## CdB2O4 (cadmium metaborate) in Cccm, No. 66, -1.6% uniaxial strain along [100]
HSE results
calculated lowest direct band-gap energy E_dir: 4.882 eV

## Ag5Pd in P-62m, No. 189
optB88-vdW results
near-Fermi-level density of states (DOS, window half-width ≈ 0.2 eV): 0.282 states/eV per atom

## In4N2PAs in R3m, No. 160
MACE-MPA-0 (machine-learned potential) results
lowest zone-center optical phonon frequency (negative if imaginary): 35.09 cm^-1

## B20 ruthenium monosilicide, -1.5% uniaxial strain along [001]
r²SCAN results
remark: without LO-TO splitting
top zone-centre optical mode: 450 cm^-1

## Rb2LuGaBr6 in R-3, No. 148
HSE results
mean atomic volume: 37.4 A^3/atom

## LaPd4Zn in Cmmm, No. 65, -1.5% biaxial strain in the (100) plane
PET-OMat-S (machine-learned potential) results
mean atomic volume: 18.2 A^3/atom

## Be2Zn2S3Se in Pm, No. 6
GGA-PBEsol results
mean atomic volume: 17.3 A^3/atom

## Hg2ZnSTe2 in Cm, No. 8
GGA-PBEsol results
lowest zone-center optical phonon frequency (negative if imaginary): 24.19 cm^-1

## SrNiCuSi in P6_3mc, No. 186
r²SCAN results
near-Fermi-level density of states (DOS, window half-width ≈ 0.2 eV): 0.421 states/eV per atom

## ZnAl4As4S in R3m, No. 160, +0.8% biaxial strain in the (0001) plane
HSE results
calculated lowest direct band-gap energy E_dir: 2.296 eV

## Pt9Al2In in P-3m1, No. 164
SCAN+rVV10 results
mean atomic volume: 14.6 A^3/atom

## Zr3Cu4Si2 in P-62m
GGA-PBEsol results
near-Fermi-level density of states (DOS, window half-width ≈ 0.2 eV): 0.375 states/eV per atom

## LiZrPtIn in F-43m, No. 216
PET-OMat-S (machine-learned potential) results
bulk modulus B0: 120 GPa

## Ti4TaC4 in I4/m, No. 87
r²SCAN results
mean atomic volume: 11.4 A^3/atom

## MoN2F4 in P-1, No. 2
r2SCAN+rVV10 results
mean atomic volume: 15.7 A^3/atom

## FeGeN2 in P6_3/mmc, No. 194
PBEsol+SOC results
near-Fermi-level density of states (DOS, window half-width ≈ 0.2 eV): 0.442 states/eV per atom
maximum spin magnetic moment on a single atom: 1.546 Bohr magnetons
magnitude of the largest atomic orbital magnetic moment: 0.007 Bohr magnetons

## Rb2Cd2F4BrCl in I4mm, No. 107
PET-MAD-S 1.6 (machine-learned potential) results
transverse acoustic velocity vT in polycrystalline form: 1.280 km/s
Debye characteristic temperature from elastic data: 150.1 K

## TiZrCu2 in P4mm, No. 99, on the lattice of HfZrCu2
HSE results
lowest zone-center optical phonon frequency (negative if imaginary): 133.6 cm^-1

## YTi2Al6 in P6/mmm, No. 191
r²SCAN results
calculated E_gap: 0.00 eV

## Sr3Ag2Zn in P2/m, No. 10
BEEF-vdW results
near-Fermi-level density of states (DOS, window half-width ≈ 0.4 eV): 0.760 states/eV per atom

## Nb5Ir in Cmmm, No. 65
r²SCAN results
lowest zone-center optical phonon frequency (negative if imaginary): 128.2 cm^-1

## InAlP2 in R3m, No. 160, +1% biaxial strain in the (11-20) plane
r2SCAN+D4 results
mean high-frequency relative permittivity: 8.374
long-wavelength index of refraction (isotropic average): 2.894
measured: InAlP2 (alloy, F-43m): refractive index = 2.9251 (film, at 1735.21 nm, spectroscopic ellipsometry at 1.735 µm)

## NaYO2 (sodium yttrium oxide) in P6_3/mmc, No. 194, -2% uniaxial strain along [11-20]
GGA-PBEsol results
mean atomic volume: 13.7 A^3/atom
measured: unstrained NaYO2 (C2/c): volume = 13.62 Å³/atom (diffraction)

## Na2MoBr6 in R-3, No. 148, -4.5% uniaxial strain along [11-20]
LDA results
calculated E_gap: 0.00 eV